First-principles data

Calculations on the (110) surface of zinc-blende SiGe [F-43m] (7.9 Å film, hydrogen-capped) with DFT (PBEsol) yield a distance between the slab's top and bottom atomic planes, not counting H of 5.818 Å and a smallest separation between two non-hydrogen atoms of 2.382 Å.

With vdW-DF-cx, we obtain for Ru2GeSi [P21] (remark: doubtful: the gap is so narrow that the bands may be crossed or inverted) a theoretical bandgap energy of 0.1 eV. In the lab, RuSi0.5Ge0.5 (alloy, P213) shows a band gap of 0.2 eV (electrical transport).